Calculated properties

With DFT (PBEsol), we obtain for GaAl6P7 in R3m a lowest optical phonon at the zone centre (negative if imaginary) of 50.72 cm⁻¹. With DFT (PBEsol), we obtain for V6FeAu in #200 (shear strain of +3.6% between the [110] and [001] directions) a density of states within about 0.2 eV of the Fermi level of 1.006 states/eV per atom, an energy relative to the unstrained cell of 4.341 meV/atom and a shear stress of 2.976 GPa. Calculations on InGaNAs in #8 with DFT-LDA yield a shear modulus (Hill average) of 29.27 GPa, a Young's modulus (Hill average) of 78.04 GPa, a Poisson's ratio (Hill average) of 0.333, a longitudinal speed of sound in a polycrystal of 4.493 km/s, a transverse speed of sound in a polycrystal of 2.247 km/s and an elastic Debye temperature of 278.4 K. Calculations on Sn4Se5S3 in #8 with MACE-MPA-0+D3(BJ) (machine-learned potential) yield a formation energy of -0.46 eV/atom. Calculations on a sheet of Ga6Te3SeS2 with DFT-LDA (remark: doubtful) yield an electron affinity of 4.32 eV. With DFT (PBEsol), we obtain for ScNbGa2 in Pmm2 a lattice constant a of 2.901 Å, a lattice constant b of 4.576 Å, a lattice constant c of 5.345 Å, a density of 6.490 g/cm³ and a mean distance to the nearest neighbour of 2.812 Å. With DFT (PBEsol), we obtain for CsBr in Pm-3m (on the lattice of TlBr) a bulk modulus of 51 GPa. When unstrained CsBr (cubic, Pm-3m) is measured, the bulk modulus is 16 GPa (293 K, polycrystalline average calculated from single-crystal elastic data). With r2SCAN meta-GGA, we obtain for Al2AsSb in P-4m2 an electron effective mass of 0.18 m_e. Calculations on WSSe in #164 (+1.5% uniaxial strain parallel to [11-20]) with CHGNet 0.3.0+D3(BJ) (machine-learned potential) (remark: without LO-TO splitting) yield a highest zone-center phonon of 381 cm-1. In the lab, WSSe (Janus 2H-type monolayer, P3m1) shows a highest zone-centre phonon of 423 cm⁻¹ (monolayer, 10 K, Raman). With MACE-MPA-0 (machine-learned potential), we obtain for Si3Ge3N8 in #6 a volume of 11.6 Å³/atom. With r2SCAN meta-GGA, we obtain for Ag3SBr in #42 a density of 6.460 g/cm³, a mean distance to the nearest neighbour of 2.544 Å, a lattice constant a of 9.268 Å, a lattice constant b of 9.763 Å, a lattice constant c of 9.900 Å and a shortest distance from Ag to another atom of 2.439 Å. Calculations on SnSi5 in I-4m2 with PET-MAD-S 1.6 (machine-learned potential) yield a lowest optical phonon at the zone centre (negative if imaginary) of 95.49 cm⁻¹. Calculations on K4SrSe2F2 in #123 with PBE0@PBE yield a calculated band gap of 2.84 eV. Calculations on HfZr3O8 in #21 with SevenNet-l3i5 (machine-learned potential) yield a formation energy of -3.39 eV/atom. Calculations on MnFeCo3Ni3 in #115 (+2% isotropic strain within the (001) plane) with SevenNet-0 (machine-learned potential) yield an energy relative to the unstrained cell of 3.548 meV/atom and a mean in-plane stress, positive in tension of 2.440 GPa. With DFT (PBE), we obtain for Mo2Cr2CN3 in #156 a density of states within about 0.4 eV of the Fermi level of 0.518 states/eV per atom. Calculations on zinc-blende GaN in F-43m (+1.5% uniaxial strain along [111]) with Stillinger-Weber (force field) yield a volume of 11.6 Å³/atom. As measured, unstrained GaN (P63mc) has a volume of 11.52 Å³/atom (diffraction). With PET-OMat-S+D3(BJ) (machine-learned potential), we obtain for ZnMnTe2 in Cm a shear modulus (Hill average) of 12.00 GPa, a Young's modulus (Hill average) of 32.97 GPa, a highest zone-centre vibration of the computed cell of 201.9 cm⁻¹, a Poisson's ratio (Hill average) of 0.374, a longitudinal speed of sound in a polycrystal of 3.350 km/s and a transverse speed of sound in a polycrystal of 1.504 km/s. Calculations on rutile SnO2 (+2% isotropic strain within the (001) plane) with rigid-ion Morse (force field) yield a volume of 12.3 Å³/atom. Experimentally, unstrained SnO2 (P42/mnm) has a volume of 11.91 Å³/atom (diffraction). With DFT (PBEsol), we obtain for WGe2SiO8 in #5 a formation energy of -1.88 eV/atom. Calculations on MgZnSe2 in #156 with MS2 yield a hole mass (harmonic mean over directions) of 0.389 m_e. Calculations on CaC2-type BaO2 with GW (G0W0@PBE) yield a calculated band gap of 4.00 eV. With MEAM (force field), we obtain for MnCoNi in #156 a lowest optical phonon at the zone centre (negative if imaginary) of 113.7 cm⁻¹. Calculations on BP in P63/mmc with DFT-LDA yield a lowest optical phonon at the zone centre (negative if imaginary) of 42.76 cm⁻¹.